Computed values

According to PBEsol, Sn$_{2}$ZnCdO$_{6}$ (R3, no. 146) (R3 order with 100% unlike pairs) has a volume of 11.9 Å³ per atom.
At the r2SCAN level, NbHfCN (R3m, no. 160) (+1.5% uniaxial strain along [1-100]) shows a volume of 11.6 Å³ per atom.
According to PBE+D3(BJ), CdGeS2 (I4/mcm) has a volume of 25.0 Å³ per atom.
According to rSCAN, rutile HfO$_{2}$ (+1.6% biaxial strain in the (001) plane) has a volume of 12.6 Å³ per atom. In the lab, unstrained HfO2 (P21/c) shows a volume of 11.53 Å³/atom (diffraction).
At the PBE level, AgNaO (F$\bar{4}$3m, no. 216) shows a volume of 15.4 Å³ per atom. When AgNaO (I-4m2) is measured, the volume is 17.37 Å³/atom (diffraction).
According to PBE, AuSbS$_{2}$ (C2/m, no. 12) has a volume of 22.1 Å³ per atom.
At the PBE+U level, Li2MoFe3O8 (Cmc21) shows a volume of 10.7 Å³ per atom.
According to r2SCAN, LiBiTi2O6 (P4/mmm) has a volume of 11.5 Å³ per atom.